DFT results

optB88-vdW gives Y2Pt3CuGe4 (P-4m2) a DOS within ~0.4 eV of EF of 0.428 states/eV per atom.
vdW-DF2 predicts that a Co dopant on a Si site (CoSi) (site 1 of 2) in orthorhombic iron disilicide (site fraction 1/16) has a total spin magnetic moment of the cell of 2.999 Bohr magnetons and a highest spin moment of any atom of 1.289 Bohr magnetons.
r²SCAN gives HfSn3S6Se2 (C2/m) an a-axis length of 12.82 angstrom, a unit-cell parameter b of 7.512 angstrom and a c of 7.395 angstrom.
MACE-MPA-0 (machine-learned potential) predicts that PbSi4O9 (P-6c2) has a V/N of 12 Å³/atom.
r²SCAN predicts that Ca2Cu8SbAs3 (Amm2) has a density ρ of 6.852 g/cm^3, a mean NN distance of 2.547 angstrom, an a-axis length of 3.958 angstrom, a unit-cell parameter b of 10.65 angstrom, a c of 10.75 angstrom and an average distance between Sb and its 6 nearest neighbours of 2.604 angstrom.
optB88-vdW predicts that D019 Ti3In has a DOS within ~0.4 eV of EF of 1.297 states/eV per atom.
r²SCAN gives pyrochlore lutetium titanate a median optical transition energy of 7.344 eV.
HSE predicts that the Ti8Zn (001) surface (I4/mmm) (3.9 Å thick film) has a calculated minimum vertical band gap of 0.256 eV.
MACE-MPA-0 (machine-learned potential) predicts that the (10-11) surface of WN2 (tungsten dinitride) (P6422) (11.9 Å thick film) has a γ_surf of 1.3 J m-2.
r²SCAN predicts that SnTaO3 (C2) has a V/N of 17 Å³/atom. Experiment gives SnTaO3 (Pm-3m) a volume of 11.68 Å³/atom (diffraction).
r²SCAN predicts that Nb4GaS8 (F-43m) has a DOS within ~0.4 eV of EF of 0.481 states/eV per atom.
PET-OMAD-S (machine-learned potential) gives Sc substituting for Y in YPtCuGa2 (P4/nmm) (1 in 6) (remark: doubtful: it relaxed to a cell whose proportions differ from the given one's by over 8%) a ΔE_sub of 0.6 eV.
HISS gives the RuRh3 (0001) surface (P63/mmc) (4.3 Å thick film) (remark: doubtful) a DOS within ~0.2 eV of EF of 0.894 states/eV per atom.
r2SCAN+rVV10 gives a Cr dopant on a Ta site (CrTa) in Ba2BiTaO6 (R-3) (site fraction 1/4) (remark: doubtful: the moment doesn't fit the electron count, so bands are partly filled on this k-mesh) a total spin magnetic moment of the cell of 1.438 Bohr magnetons and a highest spin moment of any atom of 1.553 Bohr magnetons.
BLYP predicts that the (100) surface of AlSb (P42/mnm) (15.0 Å film) has a VBM depth below vacuum of 4.8 eV. Measurements on AlSb (phase not stated) find an ionisation energy of 5.22 eV (photothreshold).
HSE predicts that the (10-10) surface of Co2PtTe6 (P-31m) (11.6 Å film) (remark: doubtful: it includes the strain energy of another functional's geometry) has a γ_surf of 0.9 J m-2.
r²SCAN gives Pb substituting for Ti in B11 TiAu (P4/nmm) (1 in 16) a DOS within ~0.4 eV of EF of 0.562 states/eV per atom.
rVV10 predicts that the CaNiAsN (100) surface (P4/nmm) (5.5 Å thick film) has an electron work function of 3.4 eV.
r²SCAN predicts that a neutral vacant S site (VS) (site 2 of 4) in KCr5S8 (C2/m) (28 atoms per supercell) (remark: not the ground state) has a total spin magnetic moment of the cell of 30 Bohr magnetons and a highest spin moment of any atom of 2.936 Bohr magnetons.
HISS gives the AlBAs2 (11-20) surface (R3m) (7.3 Å thick film) a calculated minimum vertical band gap of 2.019 eV.
GGA-PBEsol gives a neutral N vacancy (next to 2 In, 2 Sc and 2 Y) in YSc4In3N8 (C2/m) (32-atom cell, from the pure elements) a formation energy of 2.4 eV.
rVV10 predicts that MnPdTe2 (R3m) (remark: without LO-TO splitting) has a maximum zone-center phonon frequency (no LO-TO splitting) of 222 1/cm.
AM05 gives neutral N in an interstitial position (N_i) in Fe6GaGe (P-6m2) (24-atom cell, μi = μi(pure element)) (remark: doubtful: it includes the strain energy of another functional's geometry) a formation energy of -0.8 eV.
mBEEF gives NiSnSb (Pmn21) a DOS within ~0.2 eV of EF of 0.311 states/eV per atom.